crystal & space group & system & theory & calculated smallest direct gap [eV] & measured \\
\hline
Cd$_3$HgS$_2$Se$_2$ (11$\bar{2}$0) surface & R3m & film 8.4 angstroms in thickness & DFT-PBEsol & 1.230 & - \\
CuBSe2 & Pna21 & (010) surface, 7.3 Å film & DFT-PBEsol & 1.485 & - \\
Ga2TeSe & P63mc & sheet, 1 layer & evGW0@r2SCAN & 2.943 & GaTe0.5Se0.5 (alloy, monoclinic, C2/m): band gap 1.8 eV (nanostructure, photoluminescence) \\
Ge$_5$Si & P2$_1$/m & - & DFT-r2SCAN & 0.773 & - \\